First-principles data

trigonal Au2TlNaTe2 in No. 164 | DFT (PBEsol) | cell volume per atom 27.3 Å³ per atom
triclinic SnAg2BeTeSe3 in No. 1 | DFT (PBEsol) | cell volume per atom 25.1 Å³ per atom
Sr2CuZn in R3m | HSE06 hybrid DFT | cell volume per atom 33.9 Å³ per atom
rhombohedral Ge7S2SeTe4 in No. 160 | vdW-DF3-opt1 | cell volume per atom 24.1 Å³ per atom
tetragonal Cs2GeClBr5 in No. 107 | PET-OMAD-S+D3(BJ) (machine-learned potential) | cell volume per atom 30.0 Å³ per atom
triclinic AuAgBr2Cl2 in No. 2, -1.5% biaxial strain in the (001) plane | PET-MAD-S 1.6+D3(BJ) (machine-learned potential) | cell volume per atom 25.6 Å³ per atom
Ti6CuPd in Pm-3 | DFT (PBEsol) | cell volume per atom 15.3 Å³ per atom
trigonal Al3Ga2InAs6 in No. 156 | HSE06 hybrid DFT | cell volume per atom 23.8 Å³ per atom
rhombohedral Cu2Sc2C in No. 166 | DFT (PBEsol) | cell volume per atom 14.9 Å³ per atom
orthorhombic GaIn3P4 in No. 25 | r2SCAN+D4 | cell volume per atom 24.0 Å³ per atom
tetragonal PdAuCaGe2 in No. 119 | PET-OMat-S (machine-learned potential) | cell volume per atom 20.2 Å³ per atom
monoclinic K3PSe3S in No. 8 | DFT (PBEsol) | cell volume per atom 30.0 Å³ per atom
LuAgF4 in P4/mmm | DFT (PBEsol) | cell volume per atom 13.7 Å³ per atom
tetragonal Ni5Cr in No. 123 | DFT (PBEsol) | cell volume per atom 10.5 Å³ per atom
hexagonal PtHfSi in No. 186 | HSE06 hybrid DFT | cell volume per atom 16.8 Å³ per atom; vs experiment: PtHfSi (Pnma): volume 15.91 Å³/atom (diffraction)
orthorhombic Si2Ge3C in No. 44, +0.5% biaxial strain in the (001) plane | GFN1-xTB (tight binding) | cell volume per atom 19.6 Å³ per atom
cubic AgSc5Se8 in No. 216 | DFT (PBEsol) | cell volume per atom 24.5 Å³ per atom
tetragonal B2NP in No. 115, +1.5% biaxial strain in the (110) plane | PET-OMat-S (machine-learned potential) | cell volume per atom 8.8 Å³ per atom
trigonal Cd3ZnTe4 in No. 156 | r2SCAN+D3(BJ)-ATM | cell volume per atom 33.1 Å³ per atom
orthorhombic Ag4NiRh in No. 47 | SevenNet-0 (machine-learned potential) | cell volume per atom 16.1 Å³ per atom
tetragonal ZnAg2GeS4 in No. 121 | vdW-DF-cx | cell volume per atom 21.7 Å³ per atom
tetragonal Ag2MgGeS4 in No. 82 | r2SCAN meta-GGA | cell volume per atom 22.3 Å³ per atom
orthorhombic PtAuMoTa in No. 47 | DFT (PBEsol) | cell volume per atom 15.8 Å³ per atom
Zr2GaN in Cm | r2SCAN+SOC | cell volume per atom 16.1 Å³ per atom